cubic BaZrO3 (Pm-3m) by rigid-ion Morse (force field) -> G_Hill 104.3 GPa, Hill-averaged Young's modulus 262.3 GPa, C11 375.9 GPa, C12 82.81 GPa, C44 82.80 GPa, Poisson's ratio (Hill) 0.258; vs experimental value: shear modulus 97.2 GPa (polycrystal, 96% dense, 298 K), Young's modulus 240.5 GPa (polycrystal, 96% dense, 298 K), Poisson's ratio 0.31
Ag2GaVTe4 (I-4) by PET-OMat-S (machine-learned potential) -> G_Hill 10.87 GPa, Hill-averaged Young's modulus 29.97 GPa, C11 50.68 GPa, C12 36.97 GPa, C13 36.29 GPa, C33 49.95 GPa
Ni4GeSi3 (R3) by SevenNet-l3i5 (machine-learned potential) -> G_Hill 29.25 GPa, Hill-averaged Young's modulus 82.81 GPa, C11 220.1 GPa, C12 139.8 GPa, C13 145.9 GPa, C33 178.6 GPa
BiSb3S6 (R3m) by PET-OMAD-S+D3(BJ) (machine-learned potential) -> G_Hill 22.84 GPa, Hill-averaged Young's modulus 58.92 GPa, C11 85.68 GPa, C12 30.75 GPa, C13 33.83 GPa, C33 58.20 GPa